## tetragonal Pb₄HgSe₅ [I4/mmm]
GFN1-xTB (tight binding) results
cell volume per atom: 25 Å^3/atom

## C10H6B2F4N4 [C2/m]
rVV10 results
cell volume per atom: 10 Å^3/atom
experiment: volume 10.73 Å³/atom (150 K, diffraction)

## trigonal InTe₂ [P-3m1], +1% biaxial strain in the (10-10) plane
DFT (LDA) results
cell volume per atom: 29 Å^3/atom

## B5AlN4P2 [R3], +1% biaxial strain in the (0001) plane
GFN1-xTB (tight binding) results
cell volume per atom: 9 Å^3/atom

## rhombohedral Cd₄La₃CePd₈ [R-3m]
PET-OMat-S (machine-learned potential) results
cell volume per atom: 22 Å^3/atom

## VReFe4 [F-43m], -2% biaxial strain in the (001) plane
DFT (LDA) results
cell volume per atom: 11 Å^3/atom

## orthorhombic NiPt [Amm2], +0.5% uniaxial strain along [001]
DFT-r2SCAN results
cell volume per atom: 13 Å^3/atom

## trigonal Mg₂Pb₃SnS₆ [P3m1]
PET-OMAD-S (machine-learned potential) results
cell volume per atom: 22 Å^3/atom

## cubic silver orthovanadate [P-43m]
DFT-r2SCAN results
cell volume per atom: 15 Å^3/atom
experiment: Ag3VO4 (C2/c): volume 14.55 Å³/atom (153 K, diffraction)

## trigonal SrRuFeO₆ [P-31m]
MACE-MPA-0 (machine-learned potential) results
remark: not the ground state
cell volume per atom: 14 Å^3/atom

## Hf2Ni4ZnGa [P-3m1], -1.6% uniaxial strain along [1-100]
PET-OMat-S (machine-learned potential) results
cell volume per atom: 14 Å^3/atom

## tetragonal Sc₄BiS₃ [I4/mmm], +2% uniaxial strain along [110]
DFT-r2SCAN results
cell volume per atom: 21 Å^3/atom

## CsCl-type YSb [Pm-3m]
MS2 results
cell volume per atom: 27 Å^3/atom
experiment: YSb (Fm-3m): volume 29.28 Å³/atom (diffraction)

## Ti6Fe2Co3Ir [I4mm], -3% biaxial strain in the (110) plane
DFT-PBEsol results
cell volume per atom: 13 Å^3/atom

## Pd2Pt6Si [Immm]
DFT-PBEsol results
cell volume per atom: 15 Å^3/atom

## monoclinic Cu₂ZnSnSTe₃ [Cm]
MACE-MPA-0 (machine-learned potential) results
cell volume per atom: 27 Å^3/atom

## NbMoCo [Cm], at 7.5 GPa
DFT-r2SCAN results
cell volume per atom: 14 Å^3/atom

## Co4Au5In [P4/mmm]
DFT-HSE06 results
remark: doubtful: it relaxed to a cell whose proportions differ from the given one's by over 8%
cell volume per atom: 16 Å^3/atom

## monoclinic TiNbGe₂Si₂ [C2], -2.4% uniaxial strain along [010]
DFT-PBEsol results
cell volume per atom: 15 Å^3/atom

## cubic MgZn₃S₄ [P-43m]
DFT-PBEsol results
cell volume per atom: 20 Å^3/atom

## orthorhombic Sr₂LiAgIn₄Pb₂ [Amm2]
r²SCAN+SOC results
cell volume per atom: 28 Å^3/atom

## trigonal NbMoSi₂C₄ [P3m1]
MACE-MPA-0 (machine-learned potential) results
cell volume per atom: 12 Å^3/atom

## tetragonal Nb₇Mo [P4/mmm], -1.5% biaxial strain in the (110) plane
DFT-HSE06 results
cell volume per atom: 17 Å^3/atom

## Ni3Sb [P63/mmc], at 10 GPa
MS1 results
cell volume per atom: 12 Å^3/atom
experiment: Ni3Sb (Pmmn) at ambient pressure: volume 13.02 Å³/atom (diffraction)

## tetragonal TiRh [P4/mmm], +1% biaxial strain in the (001) plane
DFT-PBEsol results
cell volume per atom: 14 Å^3/atom
experiment: unstrained TiRh (P4/mmm): volume 14.95 Å³/atom (diffraction)

## orthorhombic Cu₄Ca₂SiGeS₈ [Amm2]
SevenNet-l3i5 (machine-learned potential) results
cell volume per atom: 20 Å^3/atom

## orthorhombic Y₃InS₆ [Cmc2₁]
DFT-HSE06 results
cell volume per atom: 23 Å^3/atom

## tetragonal CaFeNiSi₂ [I-4m2]
MACE-MPA-0 (machine-learned potential) results
cell volume per atom: 15 Å^3/atom

## rhombohedral BNT [R3]
PBEsol+U results
cell volume per atom: 12 Å^3/atom

## cubic TiTaFeIr [F-43m]
DFT-PBEsol results
cell volume per atom: 15 Å^3/atom

## orthorhombic Nb₇In [Cmmm], at 3 GPa
GAM results
cell volume per atom: 18 Å^3/atom

## orthorhombic Pb₅Ge₂Sn₃ [Imm2], -1% biaxial strain in the (010) plane
DFT-r2SCAN results
cell volume per atom: 35 Å^3/atom